Simulation summary

At the HSE level, PtAu2 in C2/m (+2.4% uniaxial strain along [100], other dimensions held) shows a calculated bandgap energy of 0.00 eV.
At the DD-r²SCANH level, C$_3$BrN in No. 11 (under 2 GPa pressure) shows a calculated bandgap energy of 5.60 eV.
According to HSE, Na$_2$ThP$_2$ in No. 164 (+4.5% [0001] uniaxial strain, lateral dimensions fixed) has a calculated bandgap energy of 1.93 eV.
According to HSEsol, Li$_3$AsSe$_4$ in No. 215 has a calculated bandgap energy of 0.95 eV.
According to GGA-PBEsol, LuAgSSe in No. 166 (biaxially strained by +3% in the (11$\bar{2}$0) plane, cell otherwise fixed) has a calculated bandgap energy of 1.19 eV.
According to r²SCAN, hexagonal niobium diboride ([11$\bar{2}$0]–[0001] shear strain: +1.2%) has a calculated bandgap energy of 0.00 eV. When unstrained NbB2 (AlB2 type, P6/mmm) is measured, the band gap is 0 eV (a metal, no gap).
According to DD-RSH-CAM, AgCs$_2$AlF$_6$ in No. 225 has a calculated bandgap energy of 9.14 eV.
According to DD-PBE0, scandium aluminate (ScAlO$_3$) in No. 155 has a calculated bandgap energy of 7.24 eV.
According to revM06, ordered Mg$_{0.25}$Hg$_{0.75}$Te in No. 160 has a calculated bandgap energy of 1.75 eV.
At the HSE level, Cd4HgS5 in I-4 shows a calculated bandgap energy of 1.74 eV.
At the HSE level, Zn2SnTe2Se2 in P2 shows a calculated bandgap energy of 0.64 eV.
According to HSE, LaCrO₄ in #88 (remark: doubtful) has a calculated bandgap energy of 2.03 eV.
At the HSE06+D3(BJ) level, HfZr$_2$Se$_3$Te$_3$ in No. 156 (under 1.5 GPa pressure) shows a calculated bandgap energy of 0.00 eV.
According to r²SCAN, CdHgMg$_4$S$_6$ in No. 156 has a calculated bandgap energy of 1.56 eV.
According to GFN1-xTB (tight binding), PbGe$_8$Si$_3$ in No. 156 (under 2 GPa pressure) has a calculated bandgap energy of 0.00 eV.
According to r²SCAN0, IrTeBr in No. 156 (lattice fixed to that of IrTeCl) has a calculated bandgap energy of 2.49 eV.
At the WC level, InGa$_2$Sn in No. 123 shows a calculated bandgap energy of 0.00 eV.
According to r²SCAN+D3(BJ)-ATM, BaTiS3 in R-3c has a calculated bandgap energy of 0.26 eV. When BaTiS3 (quasi-1D hexagonal, P63cm) is measured, the band gap is 0.35 eV (polarised infrared transmission).
At the GGA-PBEsol level, Sr$_2$Zn in No. 139 shows a calculated bandgap energy of 0.00 eV.
At the HSE level, ScBiO$_4$ in No. 15 shows a calculated bandgap energy of 2.54 eV.
At the HSE level, TiIrRhPt in Pmmm (+3% uniaxial strain along [100]) shows a calculated bandgap energy of 0.00 eV.
At the HSE level, tin dioxide (SnO$_2$) in No. 82 shows a calculated bandgap energy of 4.10 eV. In experiments on SnO2 (phase not stated), the band gap is 3.6 eV (bulk, approximate).
At the TPSSh level, Ag2Zn2TeO6 in C2/m (at 4 GPa) shows a calculated bandgap energy of 1.54 eV.
According to optB86b-vdW, In$_3$AlSb$_2$As$_2$ in No. 160 (-1.2% equibiaxial strain in (0001)) has a calculated bandgap energy of 0.00 eV.